Calculated properties

HSE06@PBE predicts that the Be3Zn3S4Se2 (010) surface (Cm) (5.6 Å thick layer) has an IP of 6.91 eV.
DFT-PBEsol predicts that LiAg3Mg2C4O12 (P1) (remark: doubtful) has a hole effective mass (harmonic mean over directions) of 6.235 mₑ.
SevenNet-l3i5 (machine-learned potential) predicts that the Ga2AlSbAs2 (100) surface (I-4m2) (8.2 Å thick layer) has a surface energy γ of 0.52 J/m².
PET-OMat-S (machine-learned potential) gives BaSrNiWO6 (F-43m) a V/N of 13.3 Å³/atom.
PET-OMat-S (machine-learned potential) predicts that In2Al5Ga3Sb10 (Pm) has a formation enthalpy of -0.12 eV/atom.
PBE+D4 predicts that a freestanding sheet of InSbTe3 (R3m) (3-layer) (remark: doubtful) has an electronic DOS in a window of about ±0.2 eV centered on the Fermi energy of 0.150 states/eV per atom.
PW91 predicts that BaSr3Sn4O12 (P-42m) (remark: doubtful) has a hole effective mass (harmonic mean over directions) of 2.598 mₑ.
DFT-PBE gives CsNa2BO3 (Pmmn) an a of 5.861 Å, a lattice parameter b of 6.324 Å, a length of lattice vector c of 5.679 Å, a crystallographic density D_x of 3.750 g/cm3, an average nearest-neighbour interatomic distance of 1.912 Å and an average distance from Cs to its 24 nearest neighbors of 3.379 Å. As measured, it has a = 6.263, b = 5.797, c = 5.601 Å (single crystal, single-crystal four-circle diffraction, on the paper's own axes).
DFT-PBE gives H4MnO2Br2 (C2/m) a max. atomic spin moment m_s of 4.370 μ_B.
WC gives Na substituting for Hf in HfTiN (Cmmm) (1 in 8) an electronic DOS in a window of about ±0.4 eV centered on the Fermi energy of 0.517 states/eV per atom.
AM05 gives Y2PS (P4/mmm) (remark: doubtful: it includes the strain energy of another functional's geometry) an excess enthalpy over a mechanical mixture of Fm-3m YS and Fm-3m YP of -59.41 meV/atom.
PBE+D3(BJ) gives a freestanding sheet of ZnPS3 (C2/m) (1L nanosheet) an IP of 6.02 eV.